Simulation summary

| crystal | symmetry | system | method | remark | calculated band gap [eV] | expt. |
|---|---|---|---|---|---|---|
| HfZr3Ir4As4 | P-43m | - | r2SCAN | - | 0.46 | - |
| TiKF₂Cl₂ | No. 123 | - | HSE06 | - | 0.00 | - |
| Y2ScInN4 | Cmmm | at 4 GPa | r2SCAN | - | 1.25 | - |
| RbCsH₄As₂ | No. 6 | - | BLYP | - | 1.41 | - |
| PbCs₂Br₄ | No. 12 | -1% equibiaxial strain in (010) | LDA | - | 2.61 | - |
| CuCN | No. 183 | - | MS-PBEl | - | 1.03 | - |
| Al₃Ag | No. 11 | - | HSE06 | - | 0.00 | - |
| MgCa₂O₃ | No. 71 | - | LDA | - | 3.98 | - |
| ordered Rb₀.₅Li₀.₅Br | No. 71 | at 6 GPa | HSE06 | - | 5.66 | - |
| SnSiGe2 | P3m1 | at 4.5 GPa | WC | - | 0.00 | - |
| HfNa₂Cl₄Br₂ | No. 87 | - | GW (G₀W₀@PBE) | - | 6.28 | - |
| PtV₂S₄Se₂ | No. 12 | - | HSE06+D3(BJ) | - | 0.00 | - |
| RbNaZn2P2 | P-3m1 | - | GAM | - | 0.96 | - |
| In₄MgAgLa | No. 123 | - | HSE12s | - | 0.00 | - |
| MnNi4 | I4/m | - | HSE06 | doubtful: it relaxed to a cell whose proportions differ from the given one's by over 8% | 0.00 | - |
| Ga₂IrBa | No. 166 | - | HSE06 | - | 0.00 | - |
| SnSe | P3m1 | - | HSE06 | doubtful | 0.54 | SnSe (Pnma): band gap 0.9 eV (indirect) |
| V₄SiC₂P | No. 187 | - | r2SCAN+D3(BJ)-ATM | - | 0.00 | - |
| InGaN2 | R-3m | on the lattice of ScGaN2 | AM05 | - | 0.82 | In0.5Ga0.5N (alloy, wurtzite, P63mc): band gap 1.75 eV (film, 295 K, optical absorption) |
| blue gold (In₂Au) | - | - | LDA | - | 0.00 | band gap 0 eV (a metal, no gap) |
| HfSc₂MgN₄ | No. 10 | +3% strain along [100], no Poisson relaxation | PBEsol | - | 0.00 | - |
| BiCsS₂ | No. 160 | - | HSE06 | - | 1.87 | BiCsS2 (β, CsSbS2 type, P21/c): band gap 1.43 eV |
| Al₂GaP₃ | No. 21 | - | HSE06 | - | 2.30 | - |
| SrLa2SnO6 | R-3 | -3% uniaxial strain along [11-20] | DD-RSH-CAM | - | 6.71 | - |
| γ-GaSe | No. 160 | shear strain of +3% between the [11-20] and [1-100] directions | HSE06+D3 | - | 1.89 | unstrained GaSe (R3m): band gap 2.0 eV |
| MnSe | No. 119 | - | LDA+U | - | 2.22 | MnSe (NaCl type, Fm-3m): band gap 2.5 eV |
| HgHf₂I₂Br₂ | No. 12 | - | HISS | - | 1.33 | - |
| Os₃Ti₂Zr | No. 164 | - | LDA | - | 0.00 | - |
| ordered W₀.₅Mo₀.₅Si | No. 44 | keeping the WTiSi₂ lattice | r2SCAN | - | 0.00 | - |
| CaZn2SiAs | I4mm | - | r2SCAN | - | 0.00 | - |
| Cu3O | P-31m | at 6 GPa | HSE06 | doubtful | 0.31 | - |
| SnCuRh₂ | No. 139 | - | HSE06 | - | 0.00 | - |